DFT results

With r2SCAN, we obtain for CaSnSe2 (R-3m) a theoretical band gap of 1.26 eV.
Calculations on LiW2N4H3 (R3m, rhombohedral) with HSE06 yield a theoretical band gap of 1.38 eV.
With HSE06, we obtain for calcium stannate (R3c, rhombohedral) a theoretical band gap of 3.98 eV. In experiments on CaSnO3 (perovskite, Pnma), the optical gap is 4.44 eV.
With HSE06, we obtain for ordered Sr0.75Ca0.25Br2 (Pm-3m, cubic) a theoretical band gap of 5.11 eV.
Calculations on AuGaS3 (Pmma, orthorhombic) with HSE06+D3 yield a theoretical band gap of 0.86 eV.
Calculations on strontium metavanadate (Pnma, orthorhombic) with HSE06 yield a theoretical band gap of 4.31 eV.
With r2SCAN, we obtain for Ca2CuH6 (Fm-3m, cubic) a theoretical band gap of 0.00 eV.
With DD-RSH-CAM with spin-orbit coupling, we obtain for TlInCl2 (Fm-3m) a theoretical band gap of 2.33 eV.
Calculations on Cs2PbI6 (Fm-3m, cubic) with HSE06 yield a theoretical band gap of 0.00 eV.
With r2SCAN, we obtain for Li2Si2O5 (Ccc2) a theoretical band gap of 5.95 eV.
Calculations on K2(ClF4)(HF2) (C2/m, monoclinic) with HSE06 yield a theoretical band gap of 5.95 eV.
Calculations on LiSi2N3 (Cmc21, orthorhombic) with evGW0 yield a theoretical band gap of 7.63 eV. In the lab, LiSi2N3 (Cmc21) shows a band gap of 6.4 eV (powder).
Calculations on KI2O5F (P21) with r2SCAN+rVV10 yield a theoretical band gap of 3.56 eV.
With HSE06, we obtain for LiCaN (Pnma, orthorhombic) a theoretical band gap of 2.43 eV.
With r2SCAN, we obtain for NaCaHg2 (Fm-3m, cubic) a theoretical band gap of 0.00 eV.
Calculations on phenakite-type Be2GeO4 with HSE06 yield a theoretical band gap of 6.22 eV.
With r2SCAN, we obtain for ordered Ta0.4Nb0.6 (I4/mmm, tetragonal) a theoretical band gap of 0.00 eV.
With HSE06, we obtain for CaSn2Ge3Te6 (Pm, monoclinic) a theoretical band gap of 0.82 eV.
With DD-r2SCANH with spin-orbit coupling, we obtain for CBTS (P3121, trigonal) a theoretical band gap of 1.60 eV. When BaCu2SnS4 (P3121) is measured, the band gap is 1.96 eV (powder, 295 K, diffuse reflectance).
Calculations on Cs2PbB2O5 (C2, monoclinic) with r2SCAN yield a theoretical band gap of 3.40 eV.
Calculations on K2NiTe2 (Immm, orthorhombic) with r2SCAN+rVV10 yield a theoretical band gap of 0.61 eV.
With HSE06, we obtain for antimony sulfochloride (Pna21, orthorhombic) a theoretical band gap of 2.40 eV.
With HSE06, we obtain for Rb3Nb3O6(BO3)2 (P31m, trigonal) a theoretical band gap of 4.05 eV.
With G0W0 with spin-orbit coupling, we obtain for BaHgSe2 (Cmc21, orthorhombic) a theoretical band gap of 1.78 eV. Experiment gives BaHgSe2 (Pmc21) a band gap of 1.56 eV (optical diffuse reflectance spectroscopy).